Computed values

rock-salt potassium fluoride / HSE06+D3 / TO phonon at Γ: 202 cm⁻¹; vs experiment: zone-centre TO phonon = 191 cm⁻¹ (table mostly at 300 K)
Bi2ZnB2O7 (bismuth zinc oxyborate) (space group #32) / DFT-PBEsol / static permittivity: 20.4; vs experiment: static permittivity = 18.5 (orthorhombic, single crystal, 298 K, component eps22, constant stress)
Sm2Ti2O5S2 (space group #139), single point on the r2SCAN geometry / PBE0 (remark: 4f levels left out) / calculated band gap: 2.68 eV; vs experiment: band gap = 2.1 eV
Y3Sc2Al3O12 (yttrium scandium aluminum garnet) (space group #230) / MS2 / energy of formation: -3.53 eV/atom
Heusler Ni2HfAl (space group #225) / r²SCAN+D4 / spin moment of Ni: 0.00 μB
CsOH (cesium hydroxide) (space group #36) / AM05 / volume: 18.5 Å³/atom
α-indium(I) chloride (space group #198) / r²SCAN0 / lattice constant a: 12.437 Å; vs experiment: a = 12.373 Å (β (yellow, cubic))
ferroelectric LiTaO3 (space group R3c), on the r2SCAN structure / DD-r²SCANH with spin-orbit coupling / calculated band gap: 6.09 eV; vs experiment: band gap = 4.53 eV (powder, diffuse reflectance)